First-principles data

AuCu4Mg2Zn2 in #44 by SevenNet-l3i5 (machine-learned potential) -> compression modulus 94 GPa
Ag5BiTe6 in #12, neutral tellurium monovacancy (site 2 of 2), supercell size: 36 atoms, reference: pure elements by r²SCAN+SOC (remark: doubtful: it includes the strain energy of another functional's geometry) -> formation energy 0.4 eV
CuAl2AsSe2(100) slab in #119, 3.9 Å thick layer by PBEsol+D3(BJ) -> calculated energy band gap 1.0 eV
La3CrAlS7 in #173, neutral oxygen in an interstitial position, supercell size: 24 atoms, reference: pure elements by r²SCAN+rVV10 (remark: doubtful: the cells may differ in a second way, such as a distortion that only some of them made, so their differences needn't come from the stated change) -> formation energy -1.0 eV
Cd2CuP2O8(001) slab in #2, 19.5 Å thick layer by HSE -> electron affinity 3.9 eV
Bi4SeS3Cl4 in #6 by vdW-DF-C09 -> cell volume per atom 26 Å³/atom
ZrAuIn in #216 by r²SCAN -> cell volume per atom 23 Å³/atom
BaPd2S4 in #11, antimony on the sulfur site (next to 1 S), 1-in-16 replacement by r²SCAN -> lattice constant a 6.868 Å, unit-cell parameter b 6.885 Å, unit-cell parameter c 7.166 Å, average nearest-neighbor distance at the doped site 2.455 Å, relative change in mean atomic volume 1.864 %
Ta5Co in #10 by TM -> calculated energy band gap 0.0 eV
Ti3Te, (111) film, about 7 Å thick, with tin in place of the outermost titanium by PBEsol+DMFT -> calculated energy band gap 0.0 eV
IrCo3Ni2(11-20) slab in #156, 7.7 Å thick layer by DFT-LDA -> work function 4.9 eV
fct FePt by DFT-LDA -> density of states within about 0.4 eV of the Fermi energy 0.822 states/eV per atom, spin polarization around the Fermi energy -29.77 %, largest on-site spin moment 2.834 μ_B; vs observed: ordered moment 2.8 μB (for Fe, by neutron diffraction, on a bulk sample)